Computed values

PBEsol gives Pd7Al (space group I4/mmm) (+0.8% biaxial strain in the (001) plane) a volume of 14.4 Å³ per atom. r2SCAN gives CaCuFeGe2 (space group I-4m2) (under biaxial strain of -2.4% in the (001) plane) (remark: not the ground state; doubtful) a volume of 17.0 Å³ per atom. r2SCAN predicts that RuAl3 (space group P63/mmc) (under biaxial strain of +2% in the (11-20) plane) has a volume of 15.6 Å³ per atom. rVV10 predicts that HfMo2O8 (hafnium molybdate) (space group P-3m1) (remark: doubtful: it relaxed to a cell whose proportions differ from the given one's by over 8%) has a volume of 16.0 Å³ per atom. r2SCAN predicts that MnAlB (space group C2/m) has a volume of 10.3 Å³ per atom. PET-OMat-S (machine-learned potential) gives CoPt4Ni2Cu (space group P4mm) a volume of 13.5 Å³ per atom. PBEsol predicts that FeSn2 (iron distannide) (space group Fddd) (ferromagnetic order) has a volume of 18.3 Å³ per atom. As measured, FeSn2 (I4/mcm) has a volume of 18.97 Å³/atom (diffraction). r2SCAN gives RhGa (space group P213) (under biaxial strain of -1% in the (001) plane) a volume of 13.9 Å³ per atom. Experiment gives unstrained RhGa (Pm-3m) a volume of 13.55 Å³/atom (diffraction). PBEsol predicts that Na2ZnGeTe4 (space group I-4) (remark: doubtful: it relaxed to a cell whose proportions differ from the given one's by over 8%) has a volume of 32.4 Å³ per atom. r2SCAN predicts that Mn2AgSnS4 (space group I-4) has a volume of 23.5 Å³ per atom. PBEsol gives Sc3S2 (space group R-3m) (under biaxial strain of -3% in the (10-10) plane) a volume of 18.3 Å³ per atom. PBEsol gives RbLiPtF6 (space group P312) a volume of 16.6 Å³ per atom. PBEsol gives Ni2Cu5 (space group C2/c) a volume of 11.1 Å³ per atom. PET-OMat-S (machine-learned potential) gives YRh2P2 (space group P4/nmm) (+2% strain applied along the [001] axis) a volume of 16.1 Å³ per atom. SevenNet-l3i5+D3(BJ) (machine-learned potential) predicts that MgCd2Zn2O5 (space group P1) (Cm order) has a volume of 13.7 Å³ per atom. PBEsol predicts that Np3Tl (space group Pm-3m) has a volume of 23.1 Å³ per atom. As measured, it has a volume of 26.16 Å³/atom (diffraction). r2SCAN gives Mg3Se2Te (space group P3m1) a volume of 28.5 Å³ per atom. r2SCAN predicts that BaCaCu8As4 (space group C2/m) has a volume of 17.5 Å³ per atom. PET-OMAD-S (machine-learned potential) gives chalcopyrite copper gallium sulfide a volume of 18.3 Å³ per atom. As measured, it has a volume of 18.72 Å³/atom (diffraction). PBEsol predicts that TlSnSbBr6 (space group P312) has a volume of 36.6 Å³ per atom. r2SCAN predicts that V5RhAl2 (space group P-4m2) has a volume of 13.5 Å³ per atom. PBEsol predicts that HfSc2Zn3 (space group P4/mmm) has a volume of 17.7 Å³ per atom. r2SCAN gives Ag2CuF4 (space group Cmce) a volume of 15.4 Å³ per atom. PBEsol gives Mn3Sn (space group P63/mmc) (pressurized to 6 GPa) a volume of 12.8 Å³ per atom.